At the r2SCAN level, the Mg-Cd compound Mg5Cd (space group Amm2) (constrained to the Mg5In lattice) shows a DOS within ~0.2 eV of EF of 0.332 states/eV per atom, a Voigt–Reuss–Hill shear modulus of 20.69 GPa, a VRH-averaged elastic modulus E of 52.43 GPa, a Poisson's ratio νH in the Hill approximation of 0.267, a polycrystalline longitudinal elastic wave velocity vl of 4.768 km s⁻¹ and a speed of sound (shear waves, polycrystal) of 2.688 km s⁻¹.
At the PBEsol level, the Ti-Cu compound Ti3Cu4 (space group I4/mmm) shows a DOS within ~0.2 eV of EF of 0.523 states/eV per atom, a spin polarisation near the Fermi level of 1.84 % and a largest single-site spin moment (m_max) of 0.247 Bohr magnetons. In experiments on it, the ordered moment is 0.17 μB (single crystal, for Ti, 5 K, single-crystal neutron diffraction).
According to PBEsol, the plutonium rhodium silicide PuRh2Si2 (space group I4/mmm) ((100) biaxial strain, ε = +3%) (remark: not the ground state) has a DOS within ~0.2 eV of EF of 1.615 states/eV per atom, a spin polarisation near the Fermi level of 72.52 %, a largest single-site spin moment (m_max) of 5.047 Bohr magnetons, a strain energy of 21.72 meV atom⁻¹ and an average in-plane stress (tensile positive) of 6.858 GPa.
At the HSE03 level, the Ti-Mo compound TiMo3 (space group Immm) shows a DOS within ~0.2 eV of EF of 0.606 states/eV per atom.
According to PBEsol+SOC, the Cr-Ni-Rh compound CrNi2Rh (space group P4/mmm) has a DOS within ~0.2 eV of EF of 1.302 states/eV per atom, a largest single-site spin moment (m_max) of 1.967 Bohr magnetons and a largest magnitude of the atomic orbital moment μL of 0.026 Bohr magnetons.
At the PBEsol level, the Fe-Pt-Ni compound Fe2Pt2Ni3 (space group Cmmm) (+1% strain applied along the [100] axis) shows a DOS within ~0.2 eV of EF of 1.135 states/eV per atom, a spin polarisation near the Fermi level of -53.81 %, a largest single-site spin moment (m_max) of 2.630 Bohr magnetons, a strain energy of 0.715 meV atom⁻¹ and a uniaxial stress (tension positive) of 2.367 GPa.
According to r2SCAN, the Cu-Co-Al compound Cu2CoAl3 (space group P4/mmm) has a DOS within ~0.2 eV of EF of 0.167 states/eV per atom, a spin polarisation near the Fermi level of 25.94 % and a largest single-site spin moment (m_max) of 0.873 Bohr magnetons.
According to LDA, the Ti-Co-Pt-Al compound TiCoPtAl (space group F-43m) (+2.4% strain applied along the [001] axis) has a DOS within ~0.2 eV of EF of 0.930 states/eV per atom, a mean Fermi velocity ⟨vF⟩ of 2.474 10⁵ m/s, a spin polarisation near the Fermi level of -8.48 % and a largest single-site spin moment (m_max) of 0.723 Bohr magnetons.
According to HSE06, the La-Pt-Au-Ga compound LaPtAuGa2 (space group P4/nmm) has a DOS within ~0.2 eV of EF of 0.444 states/eV per atom.
According to r2SCAN, the zirconium tantalum germanide Zr5TaGe4 (space group P4/m) ((001) biaxial strain, ε = +1%) (remark: doubtful: the k-mesh, or the interpolation on it, may be too coarse) has a DOS within ~0.2 eV of EF of 0.640 states/eV per atom.
At the WC level, the silver titanium nitride Ag2TiN2 (space group P-3m1) shows a DOS within ~0.2 eV of EF of 0.246 states/eV per atom.
According to r2SCAN, the Ni-Ag-Al compound Ni6AgAl2 (space group Fmmm) (constrained to the Pd6AgAl2 lattice) has a DOS within ~0.2 eV of EF of 1.107 states/eV per atom.